{"formula": "W4S3Se5", "sg": "#156", "case": "Ta on the W site (Ta_W) (site 4 of 4), 1 of 12 replaced", "xc": "PBE+D3(BJ)", "lattice constant a [Å]": 3.242, "c-axis lattice parameter [Å]": 24.93, "average distance from the impurity site to the 6 nearest atoms [Å]": 2.555, "relative variation of the volume per atom [%]": 0.412}
{"formula": "beta-BaZn2As2", "sg": "I4/mmm", "case": "(101) surface, 7.8 Å film", "xc": "r2SCAN+D3(BJ)", "calculated Eg (direct) [eV]": 0.967}
{"formula": "cobalt nickel silicide (Co2NiSi6)", "sg": "#164", "case": "Zn on the Co site (Zn_Co), 1 of 8 replaced", "xc": "DFT-LDA", "lattice constant a [Å]": 3.772, "c-axis lattice parameter [Å]": 9.221, "average distance from the impurity site to the 8 nearest atoms [Å]": 2.420, "relative variation of the volume per atom [%]": 1.781}
{"formula": "2H-WTe2", "sg": "P63/mmc", "case": "sheet, 1 layer", "xc": "rev-vdW-DF2", "conduction band minimum below the vacuum level [eV]": 3.8}
{"formula": "cadmium mercury zinc sulfide (CdHgZnS3)", "sg": "#156", "xc": "HSE06@PBE", "calculated band gap Eg [eV]": 1.4}
{"formula": "intermetallic MnCoPd2(110) surface", "sg": "#47", "case": "8.9-Å-thick slab", "xc": "revPBE", "remark": "doubtful: it includes the strain energy of another functional's geometry", "γ_surf [J/m2]": 1.3}
{"formula": "spinel ZnGa2O4", "sg": "Fd-3m", "case": "neutral Ga vacancy, 28-atom cell, from the pure elements", "xc": "r2SCAN meta-GGA", "defect formation energy [eV]": 9.6}
{"formula": "calcium aluminum silicide (CaAl2Si2)", "case": "(11-20)-cut slab, around 8 angstroms thick, outermost calcium swapped out for strontium", "xc": "HSE06 hybrid DFT", "conduction band minimum below the vacuum level [eV]": 2.9}
{"formula": "magnesium zinc oxide (MgZnO2)", "sg": "#31", "xc": "rigid-ion Morse (force field)", "mean atomic volume [Å³/atom]": 12}
{"formula": "silver tin antimonide (Ag12Sn3Sb)", "sg": "#25", "case": "Mg on the Ag site (Mg_Ag) (site 3 of 8), 4.17% Mg substitution", "xc": "r2SCAN+rVV10", "electronic density of states near the Fermi level (within about 0.4 eV) [states/eV per atom]": 0.239}
{"formula": "tin germanide (SnGe3)", "sg": "#31", "case": "Al on the Sn site (Al_Sn) (site 1 of 2), 1 of 8 replaced", "xc": "r2SCAN+D3(BJ)", "substitution energy E_sub [eV]": -0.1}
{"formula": "intermetallic Li9Al4", "sg": "#2", "xc": "GGA-PBEsol", "lattice constant a [Å]": 4.444, "length of lattice vector b [Å]": 5.334, "c-axis lattice parameter [Å]": 9.542}
{"formula": "Cd3MgZn2S4Se2", "sg": "#156", "xc": "GGA-PBE", "mean atomic volume [Å³/atom]": 25}
{"formula": "Ge5Si", "sg": "#4", "case": "neutral antisite Ge on the Si sublattice (Ge_Si), 24-atom host supercell, Ge-rich regime", "xc": "revPBE", "defect formation energy [eV]": 0.1}
{"formula": "Sc2GeSiO7", "sg": "#8", "xc": "GGA-PBE", "calculated density [g/cm3]": 3.707, "average nearest-neighbor distance ⟨dNN⟩ [Å]": 1.764, "lattice constant a [Å]": 6.569, "length of lattice vector b [Å]": 8.702, "c-axis lattice parameter [Å]": 4.863, "∠(a, c) of the conventional cell [degrees]": 102.8}
{"formula": "Sb4Se3Te3", "sg": "#12", "case": "free-standing 2D crystal, 2-layer stack", "xc": "DFT-LDA", "conduction band minimum below the vacuum level [eV]": 4.7}
{"formula": "Cu2ScGaO4", "sg": "P-3m1", "case": "Zn substituting for Ga, 1 in 4", "xc": "vdW-DF-cx", "substitution energy E_sub [eV]": 1.4}
{"formula": "Ti4C3N", "sg": "Pm-3m", "case": "neutral N vacancy, 32-atom cell, from the pure elements", "xc": "SevenNet-0 (machine-learned potential)", "defect formation energy [eV]": 2.5}
{"formula": "gamma-gallium selenide", "case": "free-standing 2D crystal, 1-layer-thick film", "xc": "PBEsol+D3(BJ)", "ionization potential [eV]": 5.6, "observed": "GaSe (P-6m2): ionisation energy 5.4 eV (ultraviolet photoemission in ultrahigh vacuum)"}
{"formula": "intermetallic CoAl4(10-11) surface", "sg": "#166", "case": "4.9-Å-thick slab", "xc": "PW91", "electronic density of states near the Fermi level (within about 0.2 eV) [states/eV per atom]": 0.523, "spin polarization near the Fermi level [%]": -1.48, "maximum site-projected spin moment [Bohr magnetons]": 0.902}
{"formula": "tetragonal barium tetrafluorostannate", "case": "Ga on the Sn site (Ga_Sn), 1 of 4 replaced", "xc": "PBE+D3", "net spin magnetisation per cell [Bohr magnetons]": 0.998, "maximum site-projected spin moment [Bohr magnetons]": 0.403}
{"formula": "In2PN", "sg": "#115", "xc": "PET-MAD-S 1.6 (machine-learned potential)", "mean atomic volume [Å³/atom]": 20}
{"formula": "AlGaTe2", "case": "sheet", "xc": "HSE06@PBE", "calculated largest spacing between adjacent energy levels near the Fermi level [eV]": 1.907, "calculated energy gap between occupied and unoccupied states [eV]": 1.907}
{"formula": "titanium tungsten carbide (Ti7WC4)", "sg": "#160", "case": "neutral C self-interstitial (C_i), 24-atom supercell, referenced to the pure elements", "xc": "MACE-MPA-0 (machine-learned potential)", "defect formation energy [eV]": -1.8}